First-principles data

orthorhombic NbTaW2 [Cmm2] by DFT (PBEsol) -> heat of formation -0.04 eV per atom
A15 Ti3Sb by revPBE -> average DOS within approximately ±0.2 eV of the Fermi level 1.707 states/eV per atom
CdZnSe2 [P3m1] by DFT (PBEsol) -> m_e* 0.07 m_e
rhombohedral Sr2BiTaO6 [R-3] by DFT (PBEsol) -> lowest optical phonon frequency at Γ (imaginary shown as negative) 46.66 1/cm, mean clamped-ion dielectric constant 5.533, isotropically averaged refractive index n(λ → ∞) 2.352, birefringence (n_e − n_o) -0.040
GeSi4 [R3m], +2% biaxial strain in the (10-10) plane by Tersoff (force field) -> mean atomic volume 21.1 Å³/atom
tetragonal Mg2SSe [P4/mmm], under uniaxial strain of +1.5% in the [110] direction by MACE-MPA-0 (machine-learned potential) -> energy difference ΔE with respect to the unstrained lattice 1.350 meV per atom, σ_uniaxial (tensile > 0) 1.453 GPa
zinc-blende GaN by PET-MAD-S 1.6 (machine-learned potential) -> mean atomic volume 11.4 Å³/atom; vs expt.: GaN (P63mc): volume 11.52 Å³/atom (diffraction)
orthorhombic HfZrCrN3 [Imm2] by DFT-LDA (remark: doubtful) -> average DOS within approximately ±0.2 eV of the Fermi level 0.425 states/eV per atom
orthorhombic WMo2Si6 [C222], under uniaxial strain of +1.6% in the [010] direction by DFT (PBEsol) -> a-axis length 4.575 Å, lattice parameter b 8.057 Å, lattice constant c 6.558 Å, density ρ 7.478 g cm⁻³, average nearest-neighbor distance ⟨d_NN⟩ 2.554 Å, smallest first-neighbour distance of molybdenum 2.561 Å
tetragonal MoCoSi2 [P4/mmm] by DFT (PBE) (remark: without LO-TO splitting) -> highest optical phonon frequency at Γ 333 1/cm
trigonal ScCu2InO4 [P-3m1], under uniaxial strain of -1% in the [1-100] direction by HSE06 hybrid DFT -> theoretical band-gap energy 1.95 eV
monoclinic PtNi6 [C2/m], NSP calculation by WC (remark: doubtful) -> average DOS within approximately ±0.4 eV of the Fermi level 1.960 states/eV per atom
tetragonal SiSeH2 [P4/mmm], lattice fixed to that of SiTeH2 by PET-OMAD-S (machine-learned potential) -> lowest optical phonon frequency at Γ (imaginary shown as negative) -278.9 1/cm
orthorhombic CoPd [Cmmm], under uniaxial strain of +2% in the [001] direction by DFT (PBEsol) -> theoretical band-gap energy 0.00 eV; vs expt.: unstrained Pd0.5Co0.5 (alloy): band gap 0 eV (metallic, no gap)
Sn2GePb5 [Pmm2], +1% biaxial strain in the (001) plane by MACE-MPA-0 (machine-learned potential) -> mean atomic volume 38.3 Å³/atom
monoclinic MnFeGe2 [P21], uniaxial [100] strain of +1.6%, laterally clamped by DFT (PBE) -> total magnetic moment per atom 0.80 μB per atom